Calculated properties

OsCaRbO4 (space group P4/nmm, tetragonal) by r2SCAN meta-GGA => ΔHf -1.9 eV atom⁻¹
AlZn2LiS4 (space group I-4, tetragonal) by G0W0 with spin-orbit coupling => calculated bandgap 4.7 eV
VRb2F6 (space group I4/mmm, tetragonal) by r2SCAN+U fit to orders => magnon bandwidth from energy mapping 0.000 meV, Curie-Weiss temperature from energy mapping 0.0 K, Dsw (energy-mapping method) 1 meV Å²
Al2SnTe4 (space group P4/n) by r2SCAN+rVV10 => V/N 32 Å³ per atom
Sr2Ru3O9(OH) (space group Cm) by r2SCAN meta-GGA => ΔHf -1.7 eV atom⁻¹
iron tribromide (space group R-3c, rhombohedral) by r2SCAN+rVV10 => maximum magnetic moment on an individual atom 3.81 μB, Js 0.00 T, energy advantage of parallel spin alignment over the best alternative arrangement -173 meV per magnetic atom [experiment: FeBr3 (R-3): ordered moment 4.9 μB (single crystal, for Fe, 4.8 K, single-crystal neutron diffraction)]
MgC2 (space group C2/c) by r2SCAN meta-GGA => ΔHf 0.3 eV atom⁻¹ [experiment: MgC2 (P42/mnm): formation enthalpy 21 kcal/mol (298 K)]
Tc2Os2Ba3O12 (space group R-3m, rhombohedral) by r2SCAN meta-GGA => maximum magnetic moment on an individual atom 1.43 μB, Js 0.00 T
TlAu3Se2 (space group C2/m) by a learned potential, on a structure that the potential relaxed and DFT didn't => mean atomic volume of the structure optimised with a machine-learned potential and not with DFT 25.57 Å³ per atom, ΔEf with both energy and relaxation from an ML potential instead of DFT -0.029 eV atom⁻¹, energy relative to competing phases from a machine-learning potential, on a geometry optimized with the potential but not with DFT 88 meV per atom
GaMg2Y (space group Cmcm, orthorhombic) by r2SCAN meta-GGA => V/N 23 Å³ per atom
Zn2FeSc6 (space group I4/mmm, tetragonal) by DFT (PBEsol) (remark: the magnetic order is undecided) => maximum magnetic moment on an individual atom 0.10 μB, Js 0.02 T, modulus of the electron spin polarization P(EF) 13 %, energy advantage of parallel spin alignment over the best alternative arrangement 2 meV per magnetic atom
Ba2LuBeO6B (space group R3m, rhombohedral) by HSE06 hybrid DFT => calculated smallest direct gap 5.76 eV
Ta2CaB6 (space group P6/mmm, hexagonal) by DFT (PBE) => bulk modulus B 241 GPa
bismuth trioxide (space group R-3m, rhombohedral) by DFT (PBE) => calculated bandgap 0.7 eV [experiment: Bi2O3 (α, monoclinic, P21/c): band gap 2.8 eV]
NbMoF6 (space group P4/mmm) by r2SCAN+U => maximum magnetic moment on an individual atom 1.72 μB, Js 0.08 T, modulus of the electron spin polarization P(EF) 100 %, energy advantage of parallel spin alignment over the best alternative arrangement -67 meV per magnetic atom
technetium(III) bromide (space group P-62m, hexagonal) by r2SCAN+rVV10 => Js 0.00 T, energy advantage of parallel spin alignment over the best alternative arrangement -9 meV per magnetic atom
Rh2CuO6 (space group Pnnm, orthorhombic) by r2SCAN meta-GGA => net magnetization 0.0 Bohr magnetons per atom
zirconium orthogermanate (space group I4_1/amd, tetragonal) by r2SCAN meta-GGA => modulus of elasticity in shear 89 GPa, Young's modulus (Y) 235 GPa
inverse spinel nickel manganite (space group P4_122, tetragonal) by r2SCAN meta-GGA => ΔHf -1.8 eV atom⁻¹
Rh2MnTc (space group Pmma, orthorhombic) by DFT (PBEsol) => ΔHf -0.2 eV atom⁻¹
Cr3F7 (space group P2/c, monoclinic) by r2SCAN+U => crystal density 3.49 g/cm³
ZnHgCs2F6 (space group Fm-3m, cubic) by r2SCAN meta-GGA => r2SCAN electronic dielectric constant 2.82
YLuCl6 (space group Amm2, orthorhombic) by r2SCAN+rVV10 => V/N 23 Å³ per atom
Au4Mg5Sc (space group R-3m, rhombohedral) by r2SCAN meta-GGA => V/N 19 Å³ per atom